First-principles data

According to LAK, ordered Mg0.5Zn0.5O [P3m1] (-1% (0001) biaxial strain) has a volume of 12.0 Å³ per atom.
At the DFT (PBEsol) level, α-tantalum hemicarbide (+1.2% (0001) biaxial strain) shows a volume of 13.9 Å³ per atom. As measured, unstrained Ta2C (P-3m1) has a volume of 13.77 Å³/atom (293 K, diffraction).